How well do first-principles methods describe Mo5Ge3 (I4/mcm)?

Band gap. Calculations give 0.00 eV with HISS, 0.00 eV with LDA, 0.00 eV with r2SCAN, 0.00 eV with PBE, 0.00 eV with PW91, 0.00 eV with vdW-DF3-opt2, 0.00 eV with HSEsol, 0.00 eV with HSE06, 0.00 eV with MS-B86bl, 0.00 eV with PBEsol+DMFT, 0.00 eV with PBEsol, 0.00 eV with r2SCAN+rVV10, 0.00 eV with r2SCAN+SOC and 0.00 eV with revPBE. In the lab it is 0 eV (metallic, no gap).

Lattice constant a. Calculations give 9.847 Å with r2SCAN, 9.799 Å with PBEsol and 9.887 Å with PBE. Experiment gives 9.845 Å (single crystal, single-crystal diffraction) and 9.837 Å (W5Si3 type).

Lattice constant c. Calculations give 4.994 Å with PBE, 4.94 Å with PBEsol and 4.958 Å with r2SCAN. In the lab it is 4.973 Å (W5Si3 type) and 4.965 Å (single crystal, single-crystal diffraction).